double perovskite Ca3WO6
functional: DFT-PBEsol
ΔEf: -2.89 eV/atom
experimental value: formation enthalpy = -2933 kJ/mol (298 K)

mullite-type PbAlO(BO3)
functional: MS2
mean atomic volume: 11.5 A^3/atom
experimental value: volume = 11.33 Å³/atom (diffraction)

CaC2 (I4/mmm)
functional: MACE-MPA-0 (a learned potential that was trained on PBE), at its own relaxed structure and not DFT's
mean atomic volume: 16.4 A^3/atom
experimental value: CaC2 (P-1): volume = 16.32 Å³/atom (diffraction)

B1 NaCl
functional: DFT-r2SCAN
ΔEf: -2.10 eV/atom
experimental value: formation enthalpy = -411.15 kJ/mol (298.15 K)

α-BeCl2 (Ibam)
functional: optB88-vdW
a-axis lattice constant: 5.136 Å
length of lattice vector b: 9.688 Å
unit cell dimension c: 5.234 Å
experimental value: a = 5.285, b = 9.807, c = 5.227 Å (diffraction, on the paper's own axes)

CaMg2Bi2 (P-3m1), cell and ions relaxed in r2SCAN+rVV10
functional: PBEsol with ACBN0's U's
remark: with no U on a p shell
computed E_gap: 0.47 eV

wurtzite GaN
functional: HSEsol
ΔEf: -0.67 eV/atom
experimental value: formation enthalpy = -160 kJ/mol

h-HoMnO3
functional: rev-vdW-DF2
ΔEf: -2.85 eV/atom